Simulation summary

With r2SCAN+rVV10, we obtain for a copper ditelluride(0001) slab (P$\bar{3}$m1) a surface energy of 0.4 J/m².
Calculations on SrHfS$_2$ (P6$_3$/mmc) with r²SCAN yield a formation enthalpy of -1.7 eV atom⁻¹.
Calculations on thortveitite-type lutetium disilicate with HSE06 yield a computed minimum vertical gap between the valence and conduction bands of 6.54 eV and a computed band gap in the presence of spin-orbit coupling of 6.53 eV. Experimentally, it has an optical gap of 7.15 eV (10 K, exciton peak in synchrotron VUV luminescence excitation).
Calculations on K$_7$GaSbP (C2/m) with r²SCAN yield a volume per atom of 55 Å³/atom.
Calculations on TlGaF6 (R-3) with HSE06 with spin-orbit coupling where it matters, over all directions yield an electron band mass of 0.57 m_0.
Calculations on CdGaAsS (I212121) with r2SCAN+rVV10 yield a modulus of elasticity in shear of 28 GPa and an elastic modulus (E) of 73 GPa.
With r2SCAN+U, we obtain for γ-iron(II) orthosilicate (Fd$\bar{3}$m) a volume per atom of 10 Å³/atom. In the lab, it shows a volume of 9.98 Å³/atom (296 K, diffraction).
With Meep, on r2SCAN, we obtain for La2Pd11Ga3Th4O10 (I4/mmm) a wire-grid PER at 193 nm of 44.5 dB and an optical transmission through the wire-grid polarizer (WGP) at 193 nm of 28 %.
Calculations on PoTe (P$\bar{3}$m1) with r2SCAN+rVV10 yield a bulk modulus of 26 GPa.
With r²SCAN, we obtain for Li2InAl (R-3m) a formation enthalpy of -0.3 eV atom⁻¹.
With DD-r2SCANH with spin-orbit coupling, we obtain for 3R-tungsten(IV) selenide a bandgap difference (lowest direct − fundamental, DD-r2SCANH) of 0.34 eV.
With r²SCAN, we obtain for VRuIr$_6$ (Pm$\bar{3}$m) a mass density of 19.44 g cm⁻³, an E$_{compound}$ − E$_{competing}$ phases of 32 meV/atom, a cohesive energy of the solid of 6.98 eV atom⁻¹ and a density of states at the Fermi level of 0.84 per eV per atom.
Calculations on (NF3)(CF4) (Cm) with the Bethe-Salpeter equation for an X-ray absorption spectrum (on r2SCAN's bands) yield a X-ray absorption cross section at the first maximum of the nitrogen K edge from the Bethe–Salpeter equation of 25.1 Mb.
Calculations on a vanadium(IV) oxide(021) slab (Pbcn) with r²SCAN yield a surface energy of 1.0 J/m².
With MPB, on r2SCAN+rVV10 with the gap of HSE06, we obtain for Bi$_2$SbAsO$_8$ (P$\bar{1}$) a min. wavelength for anomalous dispersion (negative β$_2$) in a waveguide of 583 nm.
Calculations on Na$_4$WO$_5$ (P$\bar{1}$) with Meep, on r2SCAN+U with the gap of HSE06 yield a wire-grid PER at 193 nm of 28.3 dB and an optical transmission through the wire-grid polarizer (WGP) at 193 nm of 28 %.
Calculations on CoRuSiP (Pmn2$_1$) with r²SCAN yield a mass density of 7.34 g cm⁻³, an E$_{compound}$ − E$_{competing}$ phases of 23 meV/atom, a cohesive energy of the solid of 5.34 eV atom⁻¹ and a density of states at the Fermi level of 0.13 per eV per atom.
Calculations on TlRh$_5$S$_8$ (P$\bar{1}$) with HSE06 yield a computed energy gap of 1.2 eV.
Calculations on hexagonal zinc monoselenide with HSE06 yield a computed minimum vertical gap between the valence and conduction bands of 2.52 eV and a computed band gap in the presence of spin-orbit coupling of 2.38 eV. As measured, it has a band gap of 2.83 eV (wurtzite, 300 K, direct) and a band gap of 2.83 eV (wurtzite).
With r2SCAN+rVV10, we obtain for SbAs3 (R3) a formation enthalpy of 0.0 eV atom⁻¹.
Calculations on an yttrium monobismuthide(20$\bar{2}$1) slab (P$\bar{6}$m2) with r²SCAN yield a surface energy of 0.8 J/m².
With HSE06, we obtain for BaLaNb$_2$O$_3$N$_3$ (Pc) a volume per atom of 14 Å³/atom.
With r²SCAN, we obtain for Cs$_4$ZnBeSn$_2$Te$_8$ (Cc) (temperature: 300) a c-axis lattice thermal conductivity at 300 K from the Boltzmann transport equation with r2SCAN of 0.17 W/mK.
With PBEsol, we obtain for Nb6InSn (Pm-3) a formation enthalpy of -0.1 eV atom⁻¹.